First-principles data

Cs2WO4 (C2) / r²SCAN+rVV10 / bulk elastic modulus 22 GPa
FeSi (P21/c) / DFT-HSE06 / computed energy gap 0.0 eV; vs measured: FeSi (P213): band gap = 0.06 eV (electrical transport)
LaRh2Pb2 (P4/nmm) / DFT-r2SCAN / total magnetic moment per atom 0.0 μB per atom
FeRhO3 (R-3) / r²SCAN+U / volume per atom 10 Å³ per atom